## MgZnO2 in C2/m
DFT-HSE06 results
calculated energy gap: 4.07 eV
lab value: Mg0.5Zn0.5O (alloy): band gap 4.5 eV (film, metastable solid solution)

## GaIn3N4 in P-43m
PBE0 results
calculated energy gap: 1.69 eV

## orthorhombic NbAlO4 in Cmmm, uniaxially strained by +1% along [001]
GW (G0W0@PBE) results
calculated energy gap: 3.08 eV

## InGaSSe in P-6m2, at 4 GPa
r2SCAN0 results
calculated energy gap: 2.45 eV

## tetragonal VTaO5 in I4mm
DFT (LDA) results
remark: doubtful: the gap is so narrow that the bands may be crossed or inverted
calculated energy gap: 0.07 eV

## NaBiSe2 in R-3m
PBE0@PBE results
calculated energy gap: 2.31 eV

## cubic Pd3Lu in Pm-3m
WC results
calculated energy gap: 0.00 eV
lab value: band gap 0 eV (a metal, no gap)

## B3 ZnO, -0.5% equibiaxial strain in (111)
GW (G0W0@PBE) results
calculated energy gap: 1.70 eV
lab value: unstrained ZnO (zinc blende, F-43m): band gap 3.27 eV

## tetragonal TiNbO4 in I-4m2
BLYP results
calculated energy gap: 0.00 eV

## trigonal ZnCdMg2O4 in P3m1, ordering with P3m1 symmetry, 40% of pairs unlike
DFT-PBEsol results
calculated energy gap: 0.93 eV

## rhombohedral ZnCdSeTe in R3m
AM05+U results
calculated energy gap: 0.18 eV

## hexagonal Co6MgGe6 in P6/mmm, (0001) plane strained biaxially by +3%, remaining dimensions unchanged
DFT-PBEsol results
calculated energy gap: 0.00 eV